Simulation summary

formula & symmetry & case & theory & remark & result & experiment \\
\hline
VSe5 & P-1 & - & r2SCAN+rVV10 & - & formation enthalpy -0.39 eV atom⁻¹ & - \\
Ba4Pd3Cu & Pmm2 & - & r2SCAN & - & formation enthalpy -0.45 eV atom⁻¹ & - \\
Ti6In2N & P4/mmm & (100) surface & r2SCAN & - & surface formation energy 1.74 J m⁻² & - \\
tetragonal ordered Mg$_{0.25}$Cd$_{0.25}$Zn$_{0.5}$Se & I-42m & $\mathrm{C_{i}}$ & r2SCAN+rVV10 & - & binding energy of an extra carbon atom to the host lattice -5.18 eV; V(host + one C atom) − V(host) 13.9 Å³; net spin moment change of the simulation cell after inserting one carbon atom 2 μ_B & - \\
Zn6GeSi2Se12 & I-42m & - & r2SCAN & - & ρ 4.80 g cm⁻³; formation energy ΔE$_{cp}$ relative to the most competing phases 12 meV/atom; atomisation energy per atom 3.16 eV atom⁻¹ & - \\
SnSb2Te4 & R-3m & - & r2SCAN+rVV10 & - & formation enthalpy -0.18 eV atom⁻¹ & formation enthalpy -140.4 kJ/mol (298 K, EMF) \\
orthorhombic Cu$_3$La$_2$Pt & Fmmm & - & r2SCAN & - & formation enthalpy -0.51 eV atom⁻¹ & - \\
tetragonal BeS$_5$Zn$_4$ & I-4m2 & - & r2SCAN & - & K$_0$ 82 GPa & - \\
Heusler GaNi$_2$Sc & - & - & r2SCAN & - & magnetic moment per atom 0.00 μB/atom & - \\
trigonal ordered Ga$_{0.5}$Al$_{0.5}$PO$_4$ & P3$_2$21 & - & r2SCAN & - & atomic volume 12.9 Å^3/atom & - \\
beta-O$_4$SiSr$_2$ & - & neutral $\mathrm{V_{Si}}$ & r2SCAN & - & total magnetic moment difference (cell with one vacancy minus perfect cell) 0.00 μ_B & - \\
trigonal Bi$_2$NiRh & P-3m1 & - & r2SCAN & - & K$_0$ 112 GPa & - \\
hexagonal AuKTe (11-22) surface & P6$_3$/mmc & - & r2SCAN & - & surface formation energy 0.28 J m⁻² & - \\
rhombohedral In$_2$Li$_3$ & R-3m & - & r2SCAN & - & atomic volume 18.9 Å^3/atom & volume 19.18 Å³/atom (diffraction) \\
orthorhombic CoVZr & Amm2 & - & r2SCAN & - & largest local moment 0.82 μ_B; saturation magnetic polarisation J$_s$ 0.00 T; magnitude of the spin polarisation P at the Fermi energy 0.00 % & - \\
Sn3WO6 & C2/c & - & HSE06 with spin-orbit coupling where it matters, at 300 K & - & m*$_{DOS}$,e (HSE06) 1.63 m_0 & - \\
tetragonal Ca$_2$O$_{11}$Ta$_8$ & I4/mmm & - & r2SCAN & - & calculated electronic band gap 0.00 eV & - \\
rhombohedral OSi$_{64}$ & R-3m & - & r2SCAN & - & magnetic moment per atom 0.00 μB/atom & - \\
triclinic AuCa$_{35}$N$_{12}$Te$_{18}$ (1-20) surface & P1 & - & r2SCAN+rVV10 & - & surface formation energy 0.77 J m⁻² & - \\
monoclinic InSb$_5$Zn$_2$ & Cm & - & RPBE & on (11−1) & double-layer capacitance (RPBE) 16.2 μF/cm²; E$_{pzc}$ from RPBE -0.65 V & - \\
hexagonal As$_4$LaPd$_6$ & P-6m2 & - & r2SCAN & - & formation enthalpy -0.62 eV atom⁻¹ & - \\
LiNi4Cu7 & P-1 & - & r2SCAN & - & K$_0$ 164 GPa & - \\
rhombohedral Ba$_3$O$_8$V$_2$ & R-3m & - & HSE06 & - & calculated smallest direct gap 5.64 eV; ρ 5.15 g cm⁻³; formation energy ΔE$_{cp}$ relative to the most competing phases -124 meV/atom & optical gap 3.57 eV (powder, diffuse reflectance edge), density 5.14 g/cm³ (hexagonal, 298 K) \\
hexagonal BiNi$_2$Te & P-6m2 & rich: Bi & r2SCAN+rVV10 & - & surface energy of the most stable facet and termination in the Bi-rich limit 0.31 J m⁻²; work function of the most stable termination of the lowest-energy surface in the Bi-rich limit 4.87 eV & - \\